Computed values

We ran PET-OMat-S+D3(BJ) (machine-learned potential) on ordered BeBr1.5Cl0.5 (Cm, No. 8) and found that its volume is 25.4 Å³ per atom. We ran PBEsol on ZnHgSeTe (P3m1, No. 156) and found that its volume is 28.4 Å³ per atom. We ran PBEsol on Co2Hf (Fd-3m, No. 227) and found that its volume is 13.0 Å³ per atom. In experiments on it, the volume is 13.68 Å³/atom (diffraction). When NbVAsP (Imm2, No. 44) is calculated with PBE, the volume is 15.7 Å³ per atom. When GaAlIn2N4 (I-4, No. 82) (3/3 superlattice) is calculated with PET-OMat-S (machine-learned potential), the volume is 13.4 Å³ per atom. We ran PBEsol on Pb2BiTaO6 (Amm2) and found that its volume is 16.6 Å³ per atom. We ran PBEsol on ScLaMgO4 (P4/nmm, No. 129) (2/2 superlattice) and found that its volume is 12.1 Å³ per atom. We ran MACE-MPA-0 (machine-learned potential) on CdMnCu2K2S4 (P-4m2, No. 115) (1/1 superlattice) and found that its volume is 22.4 Å³ per atom. We ran PBEsol on chalcopyrite AgInSe2 (I-42d) and found that its volume is 27.3 Å³ per atom. In experiments on AgInSe2 (I-42d), the volume is 27.00 Å³/atom (diffraction). We ran PET-OMAD-S (machine-learned potential) on Y2AlN3 (P-3m1) and found that its volume is 12.3 Å³ per atom. When GeSi2C3 (P63mc) is calculated with PBE, the volume is 11.1 Å³ per atom. When Zn2NiPd (Pmmm, No. 47) is calculated with PBEsol, the volume is 12.6 Å³ per atom.